Calculated properties

Calculations on Ag$_{2}$Fe$_{2}$SeS$_{3}$ in P2$_{1}$ with r²SCAN yield a volume of 22 Å3/atom.
With r2SCAN+rVV10, we obtain for Cs2RbCdI5 in I4/mcm a volume of 46 Å3/atom.
Calculations on Sr$_{4}$Mn$_{2}$Fe$_{2}$O$_{9}$ in I4mm with r²SCAN yield a volume of 13 Å3/atom.
Calculations on K$_{2}$Ni$_{3}$S$_{4}$ in Fddd with GGA-PBE yield a volume of 22 Å3/atom. In experiments on it, the volume is 20.80 Å³/atom (diffraction).
With r2SCAN+U, we obtain for LiMnAlF$_{6}$ in P312 a volume of 11 Å3/atom.
With r2SCAN+U, we obtain for Li3V2O5 in C2/m a volume of 9 Å3/atom.
With r²SCAN, we obtain for NaCa$_{4}$(BO$_{3}$)$_{3}$ in Ama2 a volume of 11 Å3/atom. As measured, it has a volume of 11.50 Å³/atom (295 K, diffraction).
With r2SCAN+rVV10, we obtain for MgInGaTe$_{4}$ in R3m a volume of 32 Å3/atom.
Calculations on AgNO in C2/m with r2SCAN+rVV10 yield a volume of 13 Å3/atom.
With r2SCAN+U, we obtain for CrVO$_{3}$(OH) in Pc a volume of 9 Å3/atom.
Calculations on UZr$_{2}$TaN$_{4}$ in P3m1 with r²SCAN yield a volume of 12 Å3/atom.
Calculations on Tl$_{9}$LaTe$_{6}$ in I4/m with r2SCAN+rVV10 yield a volume of 33 Å3/atom.